Computed values

Within hybrid DFT (HSE06), orthorhombic GaAl2N3 (No. 36) is found to have a net moment of 0.0 μB per atom. tetragonal FrGaTe2 (No. 140) was studied in r2SCAN+rVV10, where its net moment equals 0.0 μB per atom. tetragonal KW4N5 (No. 123) was studied in r2SCAN+rVV10, where its net moment equals 0.0 μB per atom. tetragonal niobium(III) oxide (No. 123) was studied in DFT (r2SCAN), where its net moment equals 0.0 μB per atom. Within DFT (r2SCAN), Sc2Ti2N4H (Fd-3m) is found to have a net moment of 0.0 μB per atom. cubic Li3TeF (No. 221) was studied in DFT (r2SCAN), where its net moment equals 0.0 μB per atom. tetragonal CdNi4O5 (No. 129) was studied in r2SCAN+U, where its net moment equals 0.0 μB per atom. Within r2SCAN+rVV10, cubic Li5Cu3Te4 (No. 215) is found to have a net moment of 0.0 μB per atom. Within r2SCANh, monoclinic Sr15HgSn8O32 (No. 6) is found to have a net moment of 0.0 μB per atom. Within DFT (r2SCAN), monoclinic Li19Zr9CN17 (No. 8) is found to have a net moment of 0.0 μB per atom. Within r2SCAN+U, Ca4NdV3O13 (P-3) (remark: 4f moments left out) is found to have a net moment of 0.0 μB per atom. Within DFT (r2SCAN), orthorhombic Ti3Si5Sb (No. 59) is found to have a net moment of 0.0 μB per atom. orthorhombic Sr2BeO3 (No. 64) was studied in r2SCAN+rVV10, where its net moment equals 0.0 μB per atom. Within r2SCAN+rVV10, InAlN2 (Cm) is found to have a net moment of 0.0 μB per atom. orthorhombic Sr7RuBi2 (No. 36) was studied in r2SCAN+rVV10 (remark: the magnetic order is undecided), where its net moment equals 0.0 μB per atom. monoclinic CuCd2InSe4 (No. 8) was studied in r2SCAN+rVV10, where its net moment equals 0.0 μB per atom. trigonal Pd2Ti4N3 (No. 164) was studied in DFT (r2SCAN), where its net moment equals 0.0 μB per atom. Within hybrid DFT (HSE06), tetragonal RbLiO (No. 142) is found to have a net moment of 0.0 μB per atom. tetragonal Ni10Cu2Zn4N3 (No. 139) was studied in DFT (r2SCAN), where its net moment equals 0.0 μB per atom. Within DFT (r2SCAN), Li3Cu4O8 (P-1) (remark: the magnetic order is undecided) is found to have a net moment of 0.1 μB per atom. orthorhombic K2GeAs2 (No. 72) was studied in rev-vdW-DF2, where its net moment equals 0.0 μB per atom. tetragonal RhIrP (No. 131) was studied in DFT (r2SCAN), where its net moment equals 0.0 μB per atom. Within DFT (r2SCAN), cubic LaPdH3 (No. 221) is found to have a net moment of 0.0 μB per atom. Within hybrid DFT (HSE06), LiNbO3-type manganese titanate is found to have a net moment of 0.0 μB per atom. Within DFT (r2SCAN), Mn4BSb2 (I4/mcm) is found to have a net moment of 1.8 μB per atom. tetragonal ZrPt5Si (No. 123) was studied in DFT (r2SCAN), where its net moment equals 0.0 μB per atom. Within DFT (r2SCAN), orthorhombic CuGa (No. 62) is found to have a net moment of 0.0 μB per atom. Within DFT (r2SCAN), Ni2B (Fm-3m) is found to have a net moment of 0.0 μB per atom. Within DFT (r2SCAN), trigonal Ru3B (No. 162) is found to have a net moment of 0.0 μB per atom. Within r2SCAN+rVV10, Pb2BiTe3I (R3m) is found to have a net moment of 0.0 μB per atom. rhombohedral MgB16N16 (No. 160) was studied in DFT (r2SCAN), where its net moment equals 0.0 μB per atom. In experiments on NaFeO2 (R-3m), the saturation moment per atom is 1.25 μB (in a saturating field, pulsed-field magnetization to 25 T). α-NaFeO2 (R-3m) was studied in PBE0, where its net moment equals 1.2 μB per atom.